Simulation summary

When C2Hf3N4Nb3 [Cm] is calculated with PBEsol, the formation energy is -1.39 eV per atom. We ran LDA on In3AlO6 [R3] (remark: doubtful: it includes the strain energy of another functional's geometry) and found that its formation energy is -2.20 eV per atom. We ran PBE on AlGa6Sb7 [Cm] and found that its formation energy is -0.16 eV per atom. We ran PBE on C2Ge2HfSi3 [Cmm2] and found that its formation energy is 0.19 eV per atom. We ran PET-MAD-S 1.6 (machine-learned potential) on TiMoC [P31m] and found that its formation energy is -0.58 eV per atom. In experiments on TiZrO4 (alloy, Pbcn), the formation enthalpy is -2024 kJ/mol (298 K, oxide-melt solution calorimetry). We ran r2SCAN on TiZrO4 [P-4m2] and found that its formation energy is -3.41 eV per atom. We ran PET-MAD-S 1.6 (machine-learned potential) on AlCuIr [C2/m] and found that its formation energy is -0.44 eV per atom. We ran MACE-MPA-0 (machine-learned potential) on La2PtSiO6 [R-3] and found that its formation energy is -2.57 eV per atom.